DFT results

Crystal	Symmetry	Method	Remark	Total magnetic moment per atom [μB/atom]	expt.
PrFe2P2	I4/mmm	r2SCAN	4f moments left out	0.00	-
LiBa2ReN4	P21/m	r2SCAN	-	0.00	-
Cs3FeO4	P212121	r2SCAN+U	the magnetic order is undecided	0.38	-
Ba3WO6	C2/m	PBE0	-	0.00	-
Pr4Al3Si5	Pmm2	r2SCAN	4f moments left out	0.00	-
Bi2O2S	Pnnm	r2SCAN+D4	-	0.00	-
Th3Pd3As4	I-43d	r2SCAN+rVV10	-	0.00	-
FeGaAl	I4mm	r2SCAN	-	0.00	-
Co2FeSi	Fm-3m	r2SCAN	-	1.50	saturation moment per atom = 1.492 μB (L2_1 Heusler, 5 K, SQUID magnetometry)
Lu2PtSi	Amm2	r2SCAN	-	0.00	-
Rb2MnF4	I4/mmm	r2SCAN+rVV10	-	0.00	-
FeCo4	P63/mmc	r2SCAN	-	2.01	Fe0.2Co0.8 (alloy): saturation moment per atom = 1.95 μB
CoPSe	Pmn21	PBEsol	-	0.00	-
MnRuBr5	C2	r2SCAN+U+rVV10	-	0.00	-
LiSc2Mg3Pt2	P-4m2	r2SCAN	-	0.00	-
Li2SrMgF6	P1	HSE06	-	0.00	-
Rb5Fe3Cl12	Cm	r2SCAN+U+rVV10	-	0.00	-
Lu3GaO6	R3	HSE06	-	0.00	-
Na2SrSnI6	P21/m	r2SCAN	-	0.00	-
U3Pt3Ga8	Immm	PBEsol	-	0.54	-
Cs2Ga2U3O13	R-3m	r2SCAN+U	-	0.00	-
KNbO2	P63/mmc	HSEsol	-	0.00	-
PmCuSi	P-62m	r2SCAN	4f moments left out	0.00	-
Zr2Bi	C2/m	PBE	-	0.00	-